First-principles data

We ran HSE06 hybrid DFT on rutile (TiO₂) (biaxial ε∥ = +0.75%, (100) plane) and found that its theoretical Eg^dir is 3.324 eV. When unstrained TiO2 (rutile, P42/mnm) is measured, the smallest direct gap is 3.2 eV.

We ran DFT-LDA on ordered H₂Mg₀.₅Zn₀.₅O₂ (space group C2/m) ([010] axis strained uniaxially by +1.5%) and found that its E(ε) − E(0) is 0.794 meV/atom and its tension-positive uniaxial stress is 2.289 GPa.

We ran r2SCAN+D3(BJ) on ordered GaTe₀.₅Se₀.₅ (space group P6̄m2) (under 4 GPa pressure) (remark: without LO-TO splitting) and found that its highest optical phonon frequency at Γ is 318 1/cm.

When Fe3Sn (space group Pm-3m) is calculated with CHGNet 0.3.0 (machine-learned potential), the bulk elastic modulus is 107 GPa.

When Cu2GaAlO4 (space group P-3m1) (+1% uniaxial strain along [11-20], other dimensions held) is calculated with DFT (PBEsol), the nearest-neighbor distance averaged over all atoms is 1.877 Å, the minimum distance from O to its nearest neighbors is 1.850 Å and the longest O bond length in the first coordination shell is 1.983 Å.

When NbNi₉Zn₂ (space group P4/mmm) is calculated with rSCAN (remark: doubtful), the DOS within ~0.4 eV of EF is 0.654 states/eV per atom and the electron spin polarization in an energy window around EF is -49.18 %.

We ran CHGNet 0.3.0+D3(BJ) (machine-learned potential) on alpha-Bi₂O₃ (biaxial ε∥ = +3%, (010) plane) (remark: doubtful: it relaxed to a cell whose proportions differ from the given one's by over 8%) and found that its E(ε) − E(0) is 8.606 meV/atom and its average in-plane stress (σxx + σyy)/2 (tensile > 0) is 2.883 GPa.

When La₂ScFeO₆ (space group R3̄) is calculated with PET-OMat-S (machine-learned potential), the shear modulus (VRH average) is 55.52 GPa, the VRH Young's modulus is 146.3 GPa, the elastic tensor component C11 is 246.0 GPa, the elastic tensor component C12 is 113.4 GPa, the elastic tensor component C13 is 66.22 GPa and the elastic tensor component C33 is 227.9 GPa.

When ScCuSTe (space group Pmm2) ([001] axis strained uniaxially by -2%) is calculated with HSE06 hybrid DFT (remark: doubtful: the gap is so narrow that the bands may be crossed or inverted), the theoretical bandgap energy is 0.14 eV.

When HgMnS₂ (space group Cm) (biaxial ε∥ = -0.8%, (001) plane) is calculated with DFT (PBE), the lattice constant a is 6.914 Å, the lattice constant b is 4.058 Å, the c-axis length is 6.746 Å, the crystal density is 5.609 g/cm^3, the nearest-neighbor distance averaged over all atoms is 2.428 Å and the minimum distance from S to its nearest neighbors is 2.377 Å.

We ran PET-MAD-S 1.6+D3(BJ) (machine-learned potential) on WS₂ (space group P6₃/mmc) (biaxial ε∥ = +3%, (0001) plane) and found that its E(ε) − E(0) is 32.99 meV/atom and its average in-plane stress (σxx + σyy)/2 (tensile > 0) is 9.464 GPa.

When β-CuCl (uniaxially strained by +1.6% along [11̄00], zero transverse strain) is calculated with RPBE, the theoretical bandgap energy is 0.55 eV. In experiments on unstrained CuCl (zincblende, F-43m), the band gap is 3.4 eV.

We ran DFT (PBEsol) on KCaZrTaO₆ (space group F4̄3m) (remark: without LO-TO splitting) and found that its highest optical phonon frequency at Γ is 905 1/cm.

We ran DFT-LDA on ordered ZnSe₀.₂₅S₀.₇₅ (space group P4̄3m) (under 15 GPa pressure) and found that its atomic volume is 17.2 Å^3/atom.

We ran SevenNet-0 (machine-learned potential) on La2CuZrS6 (space group Fm-3m) and found that its atomic volume is 22.0 Å^3/atom.

When a sheet of Ti2Sn2SSe7 is calculated with r2SCAN meta-GGA, the E_vac − EF is 5.87 eV.

We ran PET-OMAD-S (machine-learned potential) on InBBi₂ (space group R3m) and found that its formation energy is 0.53 eV/atom.

We ran DFT (PBE) on LaYV₂O₆ (space group P4/mmm) and found that its formation energy is -2.78 eV/atom.

We ran DFT (PBE) on TaIr₃O₈ (space group Cmmm) ([001] axis strained uniaxially by -0.75%) and found that its atomic volume is 11.3 Å^3/atom.

We ran HSE06@PBE on Ba2CaMoO6 (space group Fm-3m) and found that its theoretical bandgap energy is 3.87 eV.

When YAgOS (space group P3m1) is calculated with DFT (PBE), the theoretical bandgap energy is 0.95 eV.

We ran PET-OMAD-S+D3(BJ) (machine-learned potential) on BiSb₃Se₃Te₃ (space group R3m) (biaxial ε∥ = -0.75%, (001) plane) and found that its atomic volume is 27.5 Å^3/atom.

When ScTaO₄ (space group P4̄m2) (under 3 GPa pressure) is calculated with HSE06 hybrid DFT, the theoretical Eg^dir is 4.444 eV.

We ran PET-OMat-S (machine-learned potential) on Ta₂Si (space group I4/mcm) (biaxial ε∥ = +3%, (100) plane) and found that its atomic volume is 16.7 Å^3/atom.

We ran SevenNet-0 (machine-learned potential) on ZrNbFe4 (space group F-43m) and found that its atomic volume is 13.9 Å^3/atom.

When CaC2-II (space group C2/c) is calculated with DFT (PBEsol), the lowest Γ-point phonon frequency excluding acoustic modes (imaginary reported as negative) is 87.16 1/cm.

When Ta₅HfC₃Si₃ (space group Cm) is calculated with DFT (PBEsol), the atomic volume is 13.9 Å^3/atom.

We ran PET-MAD-S 1.6 (machine-learned potential) on Sn₃S₂Se (space group P3̄m1) and found that its elastic tensor component C44 is 40.77 GPa, its ν_VRH is 0.282, its isotropic aggregate VP is 4.077 km s⁻¹, its aggregate shear-wave velocity VS is 2.246 km s⁻¹ and its ΘD (elastic) is 252.9 K.

When hexagonal close-packed Re is calculated with CHGNet 0.3.0 (machine-learned potential), the atomic volume is 15.1 Å^3/atom. When it is measured, the volume is 14.71 Å³/atom (diffraction).

When Li₂FeCuO₄ (space group I4̄m2) is calculated with DFT (PBEsol), the atomic volume is 8.4 Å^3/atom.

We ran r2SCAN meta-GGA on Hf₂ZrCN (space group R3m) (biaxial ε∥ = -1.5%, (0001) plane) and found that its atomic volume is 14.4 Å^3/atom.

We ran PET-OMat-S+D3(BJ) (machine-learned potential) on ordered ZnSe₀.₅Te₀.₅ (space group P3m1) (uniaxially strained by -3.6% along [0001], zero transverse strain) and found that its E(ε) − E(0) is 11.57 meV/atom and its tension-positive uniaxial stress is -4.115 GPa.